In experiments on Na2O (Fm-3m), the volume is 14.25 Å³/atom (diffraction).
Q: What does MACE-MPA-0 (machine-learned potential) give for antifluorite Na₂O?
A: The volume is 14.6 Å3/atom.

Q: What does PBE give for orthorhombic Ta₂VC₃ in Immm?
A: The DOS near EF (about ±0.2 eV) is 0.444 states/eV per atom.